First-principles data

Crystal, Symmetry, System, Functional, Result, lab value
antiperovskite Sc3InC, "Pm-3m, No. 221", -, GGA-PBEsol, density 4.750 g/cm³; mean NN distance 2.440 Å; lattice parameter a 4.506 Å; mean distance between the indium site and the 12 closest atoms 3.186 Å, a = 4.54 Å (powder)
fluorite-type PtGa2, "Fm-3m, No. 225", under biaxial strain of -2% in the (110) plane, GGA-PBEsol, density 10.88 g/cm³; mean NN distance 2.539 Å; smallest first-neighbour distance of gallium 2.539 Å; longest Ga bond length in the first coordination shell 2.564 Å; out-of-plane strain normal to (110) 2.523 %, -
ScTaO4, "I-4m2, No. 119", -, GGA-PBEsol, density 6.117 g/cm³; mean NN distance 1.991 Å; lattice parameter a 3.925 Å; c lattice constant 10.22 Å; mean distance between the scandium site and the 4 closest atoms 2.047 Å, -
fcc Cu, -, under biaxial strain of -1.5% in the (001) plane, GGA-PBEsol, density 9.444 g/cm³; mean NN distance 2.481 Å; smallest first-neighbour distance of copper 2.481 Å; longest Cu bond length in the first coordination shell 2.524 Å; out-of-plane strain normal to (001) 1.903 %, "unstrained Cu (Fm-3m): density 8960 kg/m³, or 8.96 g/cm³ (at STP)"
Be5Pt, "F-43m, No. 216", -, GGA-PBEsol, density 7.609 g/cm³; mean NN distance 2.216 Å; lattice parameter a 5.941 Å; mean distance between the platinum site and the 16 closest atoms 2.491 Å, "a = 5.971 Å (single crystal, single-crystal X-ray diffraction)"
Sc2GaN3, "I4/mmm, No. 139", -, GGA-PBEsol, density 5.233 g/cm³; mean NN distance 2.151 Å; lattice parameter a 3.122 Å; c lattice constant 13.13 Å; mean distance between the gallium site and the 6 closest atoms 2.190 Å, -
zinc-blende SiC, -, +1% [001] uniaxial strain, GGA-PBEsol, density 3.206 g/cm³; mean NN distance 1.889 Å; smallest first-neighbour distance of silicon 1.889 Å; longest Si bond length in the first coordination shell 1.889 Å; average transverse strain -0.254 %, "unstrained SiC (β (3C), F-43m): density 3.21 g/cm³ (293 K)"
Ca4S3O, "Pm-3m, No. 221", -, GGA-PBEsol, density 2.761 g/cm³; mean NN distance 2.736 Å; lattice parameter a 5.472 Å; average distance d_avg from S to the 6 nearest atoms 2.736 Å; average distance d_avg from O to the 6 nearest atoms 2.736 Å, -